First-principles data

(112̄0)-oriented ordered Sr₀.₅Ca₀.₅O surface [P6̄m2], 5.1 Å thick layer by DFT (PBEsol) => valence band maximum below the vacuum level 2.5 eV
PbSiGeC [I212121] by r2SCAN meta-GGA (remark: doubtful: it includes the strain energy of another functional's geometry) => formation energy from the elements 0.6 eV atom⁻¹
Ta₂Ga₃ [P4/m], Cd on the Ga site (next to 4 Ga and 8 Ta), 1 out of 18 by DFT (PBE) => density of electronic states g(E) within roughly 0.4 eV on either side of the Fermi level 0.447 states/eV per atom
(010)-oriented LiAgCo₂O₄ surface [C2/m], 4.3 Å thick layer by DFT (PBEsol) => mean nearest-neighbour distance 1.875 Å, slab thickness between the outermost nuclei 3.301 Å, shortest interatomic contact 1.799 Å
(111)-oriented cubic barium chloride surface [Fm3̄m], 4.2 Å thick layer by HSE06@PBE => conduction band minimum below the vacuum level 1.7 eV
(110)-oriented Mo₃MnAl₂ surface [P4mm], 8.7 Å thick layer by DFT (PBEsol) (remark: doubtful) => γ_surf 2.3 J/m^2
MoRu [P6̄m2] by r2SCAN meta-GGA => a-axis length 2.753 Å, c-axis length 4.427 Å
NbNiSi [F4̄3m] by DFT-LDA (remark: doubtful) => density of electronic states g(E) within roughly 0.4 eV on either side of the Fermi level 0.806 states/eV per atom
HfSSe [Pm], As on the S site (site 1 of 4), doped with 25% arsenic by PBE+D3(BJ) => a-axis length 6.335 Å, unit cell dimension b 3.627 Å, c-axis length 11.79 Å, mean distance between the dopant and its 3 nearest neighbours 2.720 Å, lattice volume change on a per-atom basis -1.479 %
PbBr2 [P3m1], neutral Br vacancy (site 2 of 6), 36-atom cell by r2SCAN+rVV10 => mean outward displacement of first-shell atoms from the defect site -0.276 Å, largest atomic shift in the host crystal 0.403 Å
InAlO₃ [R32] by MACE-MPA-0 (machine-learned potential) => elastic tensor component C44 79.93 GPa
CuPt-ordered In₀.₅Al₀.₅P, neutral P vacancy (next to 3 Al and 1 In), calculated in a cell of 28 atoms by PBE+D3(BJ) => calculated widest gap in the density of states around EF 0.856 eV, calculated HOMO-LUMO gap 0.000 eV [expt.: In0.5Al0.5P (zincblende random alloy, F-43m): smallest direct gap = 2.6 eV (film, low-temperature optical absorption)]
Ni [Fm-3m], (110) surface, 3.7 Å film by DFT (PBEsol) => γ_surf 2.7 J/m^2 [expt.: Ni (Fm-3m): mean surface energy = 2.385 J/m² (high temperature, printed temperature unit doubtful)]
(112̄0)-oriented ordered CdS₀.₅Se₀.₅ surface [P3m1], 8.4 Å thick layer by HSE06@PBE => calculated energy band gap 2.6 eV
(101̄0)-oriented In₆As₃SbP₂ surface [P31m], 19.3 Å thick layer by AM05 => conduction band minimum below the vacuum level 4.0 eV
LiSrN [P4₂/mmc] by DFT (PBE) => V/N 18 Å³/atom